DFT results

Cd2GaIn3O8 (R-3m), on the lattice of Zn2GaIn3O8 | PBEsol | theoretical band gap E$_g$ 1.34 eV
Bi2Te3, sheet | PBEsol | in-plane ⟨Y$_{2D}$⟩ 50.71 N/m
Hf3Sb2S3 (P-62m) | PET-OMAD-S (machine-learned potential) | arithmetic mean of the Voigt and Reuss shear moduli 43.29 GPa | Hill-averaged Young's modulus 112.6 GPa | second-order elastic constant C$_{11}$ 186.4 GPa | second-order elastic constant C$_{12}$ 90.31 GPa | second-order elastic constant C$_{13}$ 50.85 GPa | second-order elastic constant C$_{33}$ 124.0 GPa
Hf1 Pt1 S4 (P2/m, #10), +3% strain along the [100] axis, no transverse cell relaxation | optB88-vdW | directionally averaged hole effective mass (harmonic mean) 0.633 m₀
TiSiC2 (P3m1), -0.5% uniaxial strain along [0001] | PET-MAD-S 1.6 (machine-learned potential) (remark: without LO-TO splitting) | maximum zone-center phonon frequency (no LO-TO splitting) 789 1/cm
Co1 Fe2 Ni1 (P4mm, #99) | PBE | heat of formation 0.02 eV/atom
BN (P-6m2) | rVV10 (remark: without LO-TO splitting) | maximum zone-center phonon frequency (no LO-TO splitting) 1325 1/cm; vs measured: BN (hexagonal layered (h-BN), P63/mmc): highest zone-centre phonon = 1365 cm⁻¹ (powder, Raman spectroscopy)
In1 N4 Sc2 Y1 (I$\bar{4}$m2, #119) | PBE (remark: without LO-TO splitting) | maximum zone-center phonon frequency (no LO-TO splitting) 490 1/cm
Ru2Si (P63/mmc), at 3 GPa | PBE | volume 13.3 Å³/atom
O6 Pb2 Sn1 Zr1 (Fm$\bar{3}$m, #225) | PBEsol | volume 13.9 Å³/atom
Ag3 In3 Mg2 (P$\bar{6}$m2, #187) | PET-OMat-S (machine-learned potential) | compression modulus 51 GPa
tetragonal hafnium(IV) oxide | PBEsol (remark: doubtful) | ε$_s$ 61.4; vs measured: HfO2 (phase not stated): static permittivity = 21 (approximate value)
ordered Ge$_{0.25}$Si$_{0.75}$ (P3m1, #156), (0001) plane strained biaxially by +1.5% | PBE | lowest zone-center optical phonon frequency (negative if imaginary) 86.56 1/cm
GeSi2O6 (C2) | SevenNet-l3i5 (machine-learned potential) | volume 13.6 Å³/atom
Pb3 Se4 Zn1 (P3m1, #156) | PBE | theoretical band gap E$_g$ 0.71 eV
Ge4 S2 Se1 Te1 (Pm, #6), (001) plane strained biaxially by +1% | LDA | theoretical band gap E$_g$ 0.43 eV